Calculations on InP (indium phosphide) (under biaxial strain of +2% in the (001) plane) with GFN1-xTB (tight binding) yield an average volume per atom of 27.1 A^3/atom. Experimentally, unstrained InP (F-43m) has a volume of 25.41 Å³/atom (diffraction). With TPSS, we obtain for W2NbCN2 (space group Cm) (Cm order with 56% unlike pairs) (remark: doubtful: it includes the strain energy of another functional's geometry) an energy relative to the Pm ordering of 2.353 meV per atom. Calculations on MgSn$_{3}$Zn$_{2}$O$_{6}$ (space group #156) with SevenNet-0 (machine-learned potential) yield a formation energy per atom of -1.39 eV per atom. Calculations on Pb$_{2}$TiSnO$_{6}$ (space group #25) (under biaxial strain of +0.75% in the (001) plane) with SevenNet-l3i5 (machine-learned potential) yield a total energy per atom referenced to zero strain of 0.861 meV per atom and a direction-averaged in-plane stress σ$_{ip}$ (positive for tension) of 1.378 GPa. Calculations on PVO$_{4}$ (space group #65) with LDA (remark: not the ground state) yield an electronic DOS in a window of about ±0.2 eV centered on the Fermi energy of 0.376 states/eV per atom, a spin polarization around the Fermi energy of 80.26 % and a largest local magnetic moment (spin contribution) of 1.119 μ_B. Experimentally, PVO4 (Cmcm) has an ordered moment of 0.8 μB (for V, 2 K, neutron powder diffraction). With MACE-MPA-0 (machine-learned potential), we obtain for MnAlO$_{3}$ (space group #2) (under biaxial strain of +2.4% in the (001) plane) a total energy per atom referenced to zero strain of 12.49 meV per atom and a direction-averaged in-plane stress σ$_{ip}$ (positive for tension) of 8.290 GPa. With PBE, we obtain for Ti$_{2}$Nb$_{2}$Co$_{5}$Ni (space group #123) a net magnetic moment μ of 0.42 μB/atom. With MACE-MPA-0 (machine-learned potential), we obtain for FeCoNiPt (space group #123) a G$_{VRH}$ of 102.4 GPa, a Hill-averaged Young's modulus of 264.5 GPa, a single-crystal elastic constant C11 of 293.4 GPa, a single-crystal elastic constant C12 of 164.6 GPa, a single-crystal elastic constant C13 of 165.9 GPa and a single-crystal elastic constant C33 of 325.8 GPa.